We ran rSCAN on HfZrMo2N4 (Pmm2) (remark: doubtful: it includes the strain energy of another functional's geometry) and found that its energy of formation is -1.16 eV/atom.

When Ti4IrAg3 (P4/mmm) is calculated with DFT-PBE, the density of states within about 0.2 eV of the Fermi level is 1.288 states/eV per atom.

When a free-standing 2D crystal of NbSe2 is calculated with DFT-PBE, the density of states within about 0.2 eV of the Fermi level is 0.905 states/eV per atom.

When ordered YRe2Si0.5Ge0.5C (Amm2) is calculated with DFT (r2SCAN), the volume is 15.8 Å³/atom.

We ran DFT-PBE on Zr5C2N3 (R-3m) (-0.75% biaxial strain parallel to (0001)) and found that its strain normal to the (0001) plane is 0.467 %.

We ran DFT-PBEsol on Zr4Al3C6 (P63/mmc) ([0001], [11-20] shear strain component = +2.4%) and found that its theoretical band gap is 0.00 eV.

We ran SevenNet-0 (machine-learned potential) on LuNbO4 (Cmmm) and found that its energy of formation is -3.06 eV/atom.

When MnCuAs (Pmm2) is calculated with DFT-PBE, the volume is 15.0 Å³/atom.

We ran DFT-PBE on spinel CdIn2O4 (Fd-3m) and found that its volume is 14.5 Å³/atom. In the lab, it shows a volume of 13.75 Å³/atom (diffraction).

We ran DFT-PBEsol on YNbO4 (P-4m2) and found that its volume is 11.3 Å³/atom. When YNbO4 (C2/c) is measured, the volume is 12.36 Å³/atom (diffraction).

We ran DFT-PBEsol on ordered Sn1.5Ge1.5N4 (Pm) and found that its lattice constant a is 8.268 Å, its lattice constant b is 3.241 Å, its lattice constant c is 8.449 Å, its density is 5.730 g/cm³, its mean distance to the nearest neighbour is 1.895 Å and its β of the conventional cell is 118.6 °.

We ran DFT-PBE on Ga3NO3 (R-3m) (+2% strain along the [11-20] axis, no transverse cell relaxation) and found that its mean distance to the nearest neighbour is 1.956 Å, its shortest distance from O to its first shell of neighbours is 1.941 Å and its longest distance from O to its first shell of neighbours is 2.128 Å.

We ran DFT-PBEsol on CaZrSb2Si2 (Imm2) (remark: doubtful: it includes the strain energy of another functional's geometry) and found that its energy of formation is -0.22 eV/atom.

We ran GW (G0W0@PBE) on LiBaF3 (Pm-3m) and found that its theoretical band gap is 9.84 eV. Measurements on it find a band gap of 9.8 eV.

We ran PET-MAD-S 1.6 (machine-learned potential) on ZrPtGe (F-43m) and found that its shear modulus (Hill average) is 52.77 GPa, its Young's modulus (Hill average) is 140.9 GPa, its elastic constant C11 is 193.5 GPa, its elastic constant C12 is 117.3 GPa, its elastic constant C44 is 65.64 GPa and its Poisson's ratio (Hill average) is 0.335.

We ran rSCAN on RbSrI3 (Pnma) and found that its theoretical band gap is 4.03 eV.

We ran DFT (r2SCAN) on HfTa2W2C5 (Imm2) and found that its density of states within about 0.2 eV of the Fermi level is 0.385 states/eV per atom.

When ordered MgSi0.5Ge0.5O3 (Cm) is calculated with GW (G0W0@PBE), the theoretical smallest direct gap is 6.482 eV.

We ran DFT-PBEsol on CrS (P63/mmc) and found that its net moment is 0.00 μB/atom.

We ran DFT (r2SCAN) on A15 V3Si (Pm-3n) and found that its volume is 12.8 Å³/atom. Experimentally, it has a volume of 13.30 Å³/atom (diffraction).

We ran PBE+U on BaAgCrF6 (P-31c) and found that its net moment is 0.33 μB/atom.

We ran DFT (LDA) on AgGaSeTe (Cm) (using the InGaSeTe cell parameters) and found that its theoretical band gap is 0.00 eV.

We ran DFT (LDA) on WZ AlAs ([0001], [11-20] shear strain component = +1.5%) and found that its lowest optical phonon at the zone centre (negative if imaginary) is 67.82 cm⁻¹ and its mean electronic relative permittivity is 9.488. Experiment gives unstrained AlAs (F-43m) an electronic permittivity of 8.16 (300 K).

We ran SevenNet-l3i5 (machine-learned potential) on Ba2SrZr3O9 (Pmm2) (remark: without LO-TO splitting) and found that its top optical phonon is 727 cm-1.